BEEF-vdW gives PdNb2S6 in C2/m a density of states within about 0.2 eV of the Fermi level of 0.162 states/eV per atom. r²SCAN gives Zr2TiV2N5 in R3m (-0.75% uniaxial strain along [0001]) a density of states within about 0.2 eV of the Fermi level of 0.505 states/eV per atom, an energy relative to the unstrained cell of 0.556 meV/atom and a uniaxial stress, positive in tension of -2.358 GPa. r²SCAN gives Ga2Ca in R-3m a density of states within about 0.2 eV of the Fermi level of 0.511 states/eV per atom and a mean Fermi velocity of 6.948 10⁵ m/s. PBEsol gives Mg4IrPtAl2 in P-6m2 (at 2 GPa) a density of states within about 0.2 eV of the Fermi level of 0.441 states/eV per atom. SCAN predicts that ZnCu6Ni in P4/mmm (+1.5% biaxial strain in the (001) plane) has a density of states within about 0.2 eV of the Fermi level of 0.334 states/eV per atom. As measured, unstrained Co2B (I4/mcm) has an ordered moment of 0.764 μB (for Co, saturation magnetization). HSE06 predicts that Co2B in I4/mcm (+0.5% uniaxial strain along [110]) (remark: doubtful: the cells may differ in a second way, such as a distortion that only some of them made, so their differences needn't come from the stated change) has a density of states within about 0.2 eV of the Fermi level of 0.165 states/eV per atom, a spin polarisation near the Fermi level of 3.81 %, a largest spin moment on one atom of 1.702 μB, an energy relative to the unstrained cell of -0.361 meV/atom and a uniaxial stress, positive in tension of 1.879 GPa. PBEsol gives MnPdPtFe in I-4m2 (remark: not the ground state) a density of states within about 0.2 eV of the Fermi level of 0.984 states/eV per atom, a mean Fermi velocity of 2.792 10⁵ m/s, a spin polarisation near the Fermi level of -44.08 %, a largest spin moment on one atom of 3.511 μB, a magnetocrystalline anisotropy (positive for an easy axis) of 1.220 meV/atom and a magnetocrystalline anisotropy per volume (positive for an easy axis) of 14.24 MJ/m³. r²SCAN predicts that CuNb2 in P6_3/mmc (at 10 GPa) has a density of states within about 0.2 eV of the Fermi level of 0.815 states/eV per atom. PBEsol predicts that ZnIr3Mn2 in P4/mmm (remark: not the ground state) has a density of states within about 0.2 eV of the Fermi level of 0.882 states/eV per atom, a spin polarisation near the Fermi level of 9.48 % and a largest spin moment on one atom of 0.813 μB. r²SCAN gives VGa2 in P6222 a density of states within about 0.2 eV of the Fermi level of 0.752 states/eV per atom. LDA gives Be4CsSb3 in P4/mmm (on the lattice of CsBe4As3) a density of states within about 0.2 eV of the Fermi level of 0.083 states/eV per atom. WC gives D022 NbAl3 in I4/mmm a density of states within about 0.2 eV of the Fermi level of 0.157 states/eV per atom and a mean Fermi velocity of 2.948 10⁵ m/s. LDA predicts that ZnNiCo2Sc4 in R-3m (+4.5% uniaxial strain along [1-100]) has a density of states within about 0.2 eV of the Fermi level of 0.736 states/eV per atom. PBEsol+U predicts that CmO2 in Fm-3m (remark: doubtful) has a density of states within about 0.2 eV of the Fermi level of 0.612 states/eV per atom, a mean Fermi velocity of 2.239 10⁵ m/s and a spin polarisation near the Fermi level of 100 %. WC gives SnZn3 in Pm-3m (on the lattice of SnNi3) a density of states within about 0.2 eV of the Fermi level of 0.227 states/eV per atom and a mean Fermi velocity of 17.18 10⁵ m/s. vdW-DF2 predicts that IrTa2Ge2 in P4/mbm has a density of states within about 0.2 eV of the Fermi level of 0.774 states/eV per atom.